DFT results

SCAN+rVV10 predicts that a neutral Cd vacancy (site 2 of 2) in Cd2HgSe3 in R3 (24-atom cell) (remark: doubtful: the moment doesn't fit the electron count, so bands are partly filled on this k-mesh) has a total magnetization of the cell of 1.337 μ_B and a max. atomic spin moment m_s of 0.159 μ_B.

PBEsol+DMFT gives a neutral Co vacancy (next to 4 Ni and 8 Pt) in Co3Pt4Ni in I4/mmm, No. 139 (cell size N_atoms = 32) a maximum PM-phase persistent d-shell moment of 1.587 μ_B and a largest unscreened (instantaneous) d-shell local moment of 1.905 μ_B.

DFT (LDA) predicts that the ScRuNiSi2(100) surface in I-4m2, No. 119 (thickness t = 11.5 Å) (remark: doubtful: it includes the strain energy of another functional's geometry) has a γ_surf of 2.39 J m-2.

PET-MAD-S 1.6 (machine-learned potential) predicts that Zn at the Ga position in LaRhPdGa2 in I-4m2, No. 119 (1 out of 10) (remark: doubtful: it relaxed to a cell whose proportions differ from the given one's by over 8%) has a substitution energy of 0.62 eV.

hybrid DFT (HSE06) gives CaYAuAg in F-43m, No. 216 (remark: doubtful: it includes the strain energy of another functional's geometry) an E_f of -0.54 eV atom⁻¹.

PET-OMAD-S (machine-learned potential) gives Sr4Pd3Au5Sn2Ge6 in Fmm2, No. 42 a polycrystalline shear modulus in the Voigt-Reuss-Hill approximation of 23.52 GPa, an E_Hill of 64.30 GPa, a max. Γ phonon freq. (computed cell) of 209.3 cm^-1, a ΔE_mix vs. P-4m2 Sr2Pd4SnGe3 and P-4m2 Sr2Au4SnGe3 of 3.270 meV/atom, a ν_VRH of 0.367 and a longitudinal wave velocity of the polycrystalline aggregate of 3.498 km s⁻¹.

MGGAC predicts that V substituting for Ni in B20 NiSi in P213 (1 in 16) has a density of electronic states g(E) within roughly 0.4 eV on either side of the Fermi level of 0.278 states/eV per atom.

HISS predicts that the RhCo(10-10) surface in P-3m1, No. 164 (thickness t = 11.3 Å) (remark: doubtful: it includes the strain energy of another functional's geometry) has a γ_surf of 2.00 J m-2.

hybrid DFT (HSE06) predicts that Ba4Cd2AsP3 in Cm, No. 8 has a ΔE_mix vs. Ibam Ba2CdAs2 and Ibam Ba2CdP2 of 0.633 meV/atom.

PET-OMat-S (machine-learned potential) predicts that ZrMn6AlIn4Sn in P-6m2, No. 187 has a V/N of 17.2 Å3/atom.

hybrid DFT (HSE06) gives the YRh4Ge2(001) surface in P42/mnm, No. 136 (thickness t = 3.8 Å) a density of electronic states g(E) within roughly 0.2 eV on either side of the Fermi level of 0.417 states/eV per atom.

TASK predicts that InAl4PSb4 in I-4 has a hole effective mass (harmonic mean over directions) of 0.270 m_0.

hybrid DFT (HSE06) gives the Mg2Cd3S4Se(11-20) surface in R3m, No. 160 (thickness t = 6.2 Å) a calculated bandgap energy of 3.08 eV.

DFT (r2SCAN) gives Sc4NiPt3Se14 in R-3m, No. 166 a mass density of 6.668 g/cm^3, a mean nearest-neighbour (NN) spacing of 2.517 Å, a lattice parameter a of 8.753 Å, a c of 21.73 Å, a mean interatomic distance between nickel and its 6 nearest neighbouring atoms of 2.404 Å and a mean interatomic distance between platinum and its 6 nearest neighbouring atoms of 2.501 Å.

hybrid DFT (HSE06) predicts that Mn at the Cu position in 3R beta-CuCNS (1 out of 8) has a calculated widest gap in the density of states around E_F of 2.239 eV, a calculated highest occupied to lowest unoccupied eigenvalue gap of 0.539 eV, a total magnetization of the cell of 4 μ_B and a max. atomic spin moment m_s of 3.849 μ_B. Experiment gives undoped CuCNS (beta, hexagonal (rhombohedral), R3m) a band gap of 3.6 eV (powder, UV-visible absorption).

hybrid DFT (HSE06) gives Ca3Ir2Zn3 in Cmcm, No. 63 a density of electronic states g(E) within roughly 0.4 eV on either side of the Fermi level of 0.310 states/eV per atom.

DFT-PBEsol gives the In3Ga2As3Sb2(100) surface in Imm2, No. 44 (thickness t = 6.5 Å) (remark: doubtful) an electron work function of 4.59 eV.

DFT (r2SCAN) predicts that SrCa3Rh in P-1 has a calculated bandgap energy of 0.00 eV.

DFT (LDA) predicts that Co3Cu3S8 in R-3m has a density of electronic states g(E) within roughly 0.4 eV on either side of the Fermi level of 0.589 states/eV per atom.

DFT-PBEsol gives a neutral Ti vacancy in MgZr3Ti2 in P4/mmm, No. 123 (cell size N_atoms = 24) a density of electronic states g(E) within roughly 0.4 eV on either side of the Fermi level of 1.113 states/eV per atom.

hybrid DFT (HSE06) predicts that Sc at the La position in Ba2LaTaO6 in R-3, No. 148 (1 out of 4) has a calculated widest gap in the density of states around E_F of 4.769 eV and a calculated highest occupied to lowest unoccupied eigenvalue gap of 4.769 eV.

hybrid DFT (HSE06) gives the SrPdF6(11-20) surface in R-3m, No. 166 (thickness t = 14.5 Å) an electron affinity (EA) of 6.08 eV.

r²SCAN+rVV10 predicts that As at the Se position in NaCl-type CdSe (1 out of 27) has a substitution energy of 2.01 eV.

DFT-PBEsol gives the Zr4InSiC2(11-20) surface in P-6m2, No. 187 (thickness t = 6.6 Å) a γ_surf of 2.07 J m-2.